crystal, space group, system, method, remark, result, experimental value
NaBrF2, R-3m, -, SOGGA, -, volume 18.2 Å³ per atom, -
Fr3KBr4, Cmmm, -, v2-sregTM, -, computed band gap 3.86 eV, -
OsC4O4, Ibam, -, r2SCAN+rVV10, doubtful, mean electron mass 1.74 electron masses, -
TlInSn2Bi2 intermetallic, Cm, -, PBEsol, -, energy of formation 0.03 eV per atom, -
Mg3HgAu2 intermetallic, P4/mmm, -, r2SCAN, -, density 10.02 g/cm³; mean distance to the nearest neighbour 2.849 Å; lattice constant a 3.294 Å; lattice constant c 10.19 Å; mean distance from the Hg site to its 8 nearest neighbours 3.004 Å, -
WAu4 intermetallic, I4/m, -, r2SCAN, -, density 18.99 g/cm³; mean distance to the nearest neighbour 2.829 Å; lattice constant a 6.383 Å; lattice constant c 4.171 Å; mean distance from the Au site to its 12 nearest neighbours 2.891 Å, -
Ge1 Rh2 Si1 Sr2, P4mm, -, HSE06, -, computed band gap 0.00 eV, -
orthorhombic Sr2Ge, Pnma, at the lattice parameters of Sr2Si, r2SCAN, -, computed smallest direct gap 0.650 eV, -
infinite-layer LaNiO2, -, at a pressure of 5 GPa, r2SCAN, -, computed band gap 0.00 eV, -
O1-NiO2, -, uniaxial strain ε = +0.8% along [1-100], r2SCAN+rVV10, doubtful, mean electron mass 0.76 electron masses, -
Fe5Pb, P4/mmm, -, PBEsol+DMFT, -, largest lasting moment of a d shell in the paramagnet 2.158 μB; largest instantaneous moment of a d shell 2.547 μB, -
IrSn intermetallic, Pm-3m, -, r2SCAN, -, density of states within about 0.4 eV of the Fermi level 0.847 states/eV per atom; energy relative to the Cmcm structure 400.3 meV/atom, -
IrCo2, P-3m1, -, MACE-MPA-0 (machine-learned potential), -, bulk modulus 258 GPa, -
cadmium beryllium telluride (Cd3Be5Te8), R3m, -, PBEsol, -, volume 26.4 Å³ per atom, -
CsMnFeCl6, P312, -, PBEsol, not the ground state, net moment 1.03 μB per atom, -
Bi1 I1 O1, -, 2D sheet, PBEsol, -, computed band gap 1.55 eV, -
S1 Se2 Te2 Zn5, P1, "P1 configuration, 50% heteroatomic pairs", PET-OMAD-S (machine-learned potential), -, energy relative to the P1 order with 67% unlike pairs 1.317 meV/atom, -
Sr2HfZrF12, C222, -, PET-MAD-S 1.6 (machine-learned potential), without LO-TO splitting, top optical phonon 579 cm⁻¹, -
A-type Nd2O3, -, -, PBEsol, doubtful: the cell may not be fully relaxed, volume 14.5 Å³ per atom, Nd2O3 (P321): volume = 15.35 Å³/atom (diffraction)
Cl1 Ga2 I1 S2, Pmm2, -, SCAN+rVV10, -, mean electron mass 0.87 electron masses, -
Ti3Rh2Cu intermetallic, P-3m1, -, r2SCAN, -, volume 14.7 Å³ per atom, -
Ba1 In8 Ni2 Rh4 Sr1, P2/m, -, r2SCAN, -, mean distance from the Ni site to its 14 nearest neighbours 2.911 Å, -
Sc2Rh4ZnAl intermetallic, R-3m, at the lattice parameters of Sc2Rh4ZnSn, LDA, -, density of states within about 0.2 eV of the Fermi level 0.343 states/eV per atom, -
Cd1 Mg1 Rh8 Sn2 Zn4, I4/mmm, at the lattice parameters of MgCdRh8Zn4Ge2, WC, -, density of states within about 0.4 eV of the Fermi level 0.338 states/eV per atom, -